VNbSe4 (space group Cmmm)
functional: revPBE
remark: doubtful
cell volume per atom: 23.6 Å^3/atom

SnGeN2 (space group I-42d), external pressure of 8 GPa
functional: r2SCAN meta-GGA
cell volume per atom: 13.5 Å^3/atom

brannerite-type V2ZnO6, external pressure of 4 GPa
functional: GGA-PBEsol
cell volume per atom: 10.5 Å^3/atom
measured: V2ZnO6 (C2) at ambient pressure: volume = 11.07 Å³/atom (diffraction)

InAl3Sb4 (space group Pmm2)
functional: GGA-PBE
cell volume per atom: 31.7 Å^3/atom

Tl3AsO3 (space group R3m)
functional: r2SCAN meta-GGA
cell volume per atom: 21.0 Å^3/atom

Mo4SeS (space group P-3m1)
functional: rev-vdW-DF2
cell volume per atom: 16.2 Å^3/atom

HfPtSi (space group Pnma)
functional: SevenNet-l3i5 (machine-learned potential)
cell volume per atom: 16.3 Å^3/atom
measured: volume = 15.91 Å³/atom (diffraction)

Zn2NdSi2 (space group I4/mmm), external pressure of 2 GPa
functional: SevenNet-l3i5 (machine-learned potential)
cell volume per atom: 18.0 Å^3/atom

PdPtCo2 (space group Cmmm), -2% strain applied along the [001] axis
functional: GGA-PBE
cell volume per atom: 13.3 Å^3/atom

B27 TiSi, +3% equibiaxial strain in (100)
functional: DFT-LDA
cell volume per atom: 14.6 Å^3/atom

NiSc (space group Pm-3m)
functional: CHGNet 0.3.0 (machine-learned potential)
cell volume per atom: 15.9 Å^3/atom
measured: volume = 15.94 Å³/atom (diffraction)

TaGeC2 (space group P3m1)
functional: GGA-PBE
cell volume per atom: 13.3 Å^3/atom

In2PSb (space group R3m), external pressure of 8 GPa
functional: GGA-PBEsol
cell volume per atom: 26.5 Å^3/atom

NiAs-type IrSn (space group P63/mmc)
functional: revPBE
cell volume per atom: 20.1 Å^3/atom
measured: volume = 19.05 Å³/atom (diffraction)

wurtzite AlP
functional: GFN1-xTB (tight binding)
cell volume per atom: 21.5 Å^3/atom

W2S3Se (space group P-3m1)
functional: rev-vdW-DF2
cell volume per atom: 18.7 Å^3/atom

AlIn2ScO6 (space group R3), +2% strain applied along the [0001] axis
functional: GGA-PBE
cell volume per atom: 11.8 Å^3/atom

ZrTi2VSi4 (space group Pmmm), at 6 GPa
functional: r2SCAN+D3(BJ)-ATM
cell volume per atom: 14.1 Å^3/atom

VTiGe2 (space group Pmmm), external pressure of 3 GPa
functional: GGA-PBE
cell volume per atom: 15.0 Å^3/atom

rock-salt ZrN, -1.5% equibiaxial strain in (001)
functional: DFT-LDA
cell volume per atom: 11.3 Å^3/atom
measured: unstrained ZrN (Fm-3m): volume = 11.99 Å³/atom (diffraction)

TaTi2NiSi4 (space group Pm)
functional: GGA-PBE
cell volume per atom: 14.4 Å^3/atom

cubic perovskite AlYO3
functional: GGA-PBEsol
cell volume per atom: 9.9 Å^3/atom
measured: AlYO3 (P63/mmc): volume = 12.34 Å³/atom (diffraction)

TiZrPb2O6 (space group I4mm), -1% equibiaxial strain in (001)
functional: PET-OMAD-S (machine-learned potential)
cell volume per atom: 13.3 Å^3/atom

Nb2ZrBa3O9 (space group P-3m1)
functional: MACE-MPA-0 (machine-learned potential)
cell volume per atom: 14.7 Å^3/atom